Computed values

crystal, symmetry, system, method, result, lab value
Y2Rh4In3, P-3m1, -, DFT-PBEsol, mass density 9.472 g cm⁻³; average nearest-neighbor distance 2.783 Å; a-axis length 4.634 Å; length of lattice vector c 8.803 Å; average Rh-site bond length (first coordination sphere) 2.922 Å, -
Co3Al4, I4/mmm, "+1.5% biaxial strain in the (001) plane, other dimensions held", PBEsol+DMFT, highest long-lived on-site d-electron moment in the paramagnetic (PM) phase 0.551 μ_B; largest instantaneous d-shell moment m_inst 1.432 μ_B; quasiparticle mass enhancement 2.083, -
Mn5Pb2Al, I4/mmm, -, DFT-r2SCAN, net magnetic moment μ 2.38 μ_B/atom, -
Sc3UCo6Ge2, P3m1, -, DFT-HSE06, mean density of states in a window of roughly ±0.4 eV centred on E_F 0.525 states/eV per atom, -
2H-TaTe2, -, -, RPA@r2SCAN, relative energy (octahedral 1T polymorph taken as zero) -26.88 meV per atom, -
Ba3ScFe2O9, P-3m1, -, CHGNet 0.3.0 (machine-learned potential), lowest q = 0 optical phonon frequency ν_opt (minus sign if imaginary) -114.9 cm-1, -
Y2TiMoCSi2, Cm, Cm order with 100% unlike pairs, DFT-r2SCAN, volume per atom 17.9 Å³/atom, -
Ba3Au2Zn2P4, P-3m1, -, optPBE-vdW, formation energy per atom -0.83 eV/atom, -
Rb2Ga2PbSn, P4mm, -, DFT-r2SCAN, formation energy per atom -0.22 eV/atom, -
K2Ti4O9, C2/m, -, DFT-HSE06, computed band gap E_g 4.92 eV, band gap = 3.54 eV (optical absorption edge)
CoPt, Pmma, at 20 GPa, r2SCAN-L, net magnetic moment μ 1.15 μ_B/atom, "CoPt (tetragonal, P4/mmm) at ambient pressure: saturation moment per atom = 1.18 μB (low temperature)"
L21 InMnAu2, -, -, DFT-r2SCAN, mean density of states in a window of roughly ±0.2 eV centred on E_F 0.362 states/eV per atom; ⟨v_F⟩ 9.790 10⁵ m/s; DOS spin polarization near E_F -30.84 %; maximum local spin moment 4.183 μ_B, -